Within MACE-MPA-0 (machine-learned potential), HfTiCN (P4/mmm) is found to have an E_form of -1.42 eV atom⁻¹.
Within DFT (PBEsol), diamond cubic elemental tin (+3% (001) biaxial strain) is found to have an aggregate compressional wave velocity VP of 3.423 km s⁻¹, an isotropic aggregate VS of 1.944 km s⁻¹ and a Debye temperature (elastic) of 195.3 K. As measured, unstrained Sn (I41/amd) has a longitudinal speed of sound of 3.32 km/s (298 K). As measured, unstrained Sn (gray, Fd-3m) has a Debye temperature of 210 K (calorimetric, low-temperature limit). As measured, unstrained Sn (β-Sn (white), I41/amd) has a transverse speed of sound of 1650 m/s (293 K).
γ-molybdenum monocarbide (P-6m2) was studied in DFT (PBE), where its ρλ figure of merit for basal-plane transport equals 15.56 10⁻¹⁶ Ω m² and its c-axis resistivity scaling figure of merit (ρ0λ) equals 18.96 10⁻¹⁶ Ω m².
galena (PbS) (Fm-3m) was studied in DFT (PBEsol), where its average volume per atom equals 25.7 Å³/atom. Experimentally, it has a volume of 26.06 Å³/atom (250 K, diffraction).
Within PW91, C15 W2Hf is found to have a D(E) averaged from about 0.2 eV below to about 0.2 eV above EF of 0.427 states/eV per atom.
Within PBEsol on HSE06 bands with spin–orbit coupling, HgBeS2 (R3m) is found to have an electron mobility (directional average, 300 K) of 292.9 cm²/Vs, a mobility of electrons within the basal plane at T = 300 K of 238.7 cm²/Vs, a μn (∥ c, T = 300 K) of 401.4 cm²/Vs, a μn (∥ stress, 300 K) of 401.4 cm²/Vs, a μn (⊥ stress, avg., 300 K) of 238.7 cm²/Vs and a directionally averaged hole mobility at 300 K of 25.73 cm²/Vs.
Within GW (G₀W₀@PBEsol), LiZnN (lithium zinc nitride) (F-43m) (at 15 gigapascals) is found to have a computed band gap of 2.17 eV. As measured, LiZnN (F-43m) at ambient pressure has a band gap of 1.91 eV (at an unstated temperature).
c-boron nitride (+0.5% (111) biaxial strain) was studied in non-SCC DFTB (tight binding), where its harmonic mean of the directional hole effective masses equals 0.639 m₀, its strain energy equals 0.707 meV/atom and its average in-plane stress (tensile positive) equals 3.523 GPa.
Within DFT (PBE), NbMoN2 (Pmm2) (remark: doubtful: it includes the strain energy of another functional's geometry) is found to have an E_form of -0.75 eV atom⁻¹.
Within DFT (PBEsol), SnCdSeTe (P3m1) (constrained to the CdZnSeTe lattice) is found to have an avg. NN distance rNN of 2.554 Å and a ⟨dNN⟩ (Sn site, 4-fold coordination) of 2.663 Å.
Within DFT (PBE), zinc-blende GaP (F-43m) (-0.75% biaxial strain in the (001) plane) is found to have a harmonic mean of the directional hole effective masses of 0.216 m₀. As measured, unstrained GaP (zincblende, F-43m) has a hole mass of 0.5 m_e (300 K).
zinc-blende InP (F-43m) (at 1.5 GPa) was studied in DFT (PBEsol), where its mean κ_lat (T = 300 K) equals 63.51 W m⁻¹ K⁻¹ and its average lattice thermal conductivity of the isotopically pure crystal at 300 K equals 64.25 W m⁻¹ K⁻¹. When InP (F-43m) at ambient pressure is measured, the thermal conductivity is 67 W/(m K) (298 K).
Within HSE06@PBE, Rb3Sb (trirubidium antimonide) (Fm-3m) (constrained to the K3Sb lattice) is found to have a computed band gap of 1.65 eV. Experiment gives unstrained Rb3Sb (β, Fm-3m) a band gap of 1.0 eV.
Within DFT (PBEsol), ZnCd2S3 (I-4m2) is found to have a Hill shear modulus of 21.25 GPa, an isotropic Young's modulus in the Voigt–Reuss–Hill (VRH) scheme of 57.61 GPa, a C11 of 100.6 GPa, a C12 of 38.36 GPa and a C13 of 58.74 GPa.
zinc-blende aluminum monophosphide (F-43m) was studied in PET-OMAD-S (machine-learned potential), where its average volume per atom equals 20.5 Å³/atom.
Within DFT (PBEsol), Y2C (yttrium hypocarbide) (R-3m) (-2% (0001) biaxial strain) is found to have a computed band gap of 0.00 eV. Experimentally, unstrained Y2C (R-3m) has a band gap of 0 eV (metallic, no gap).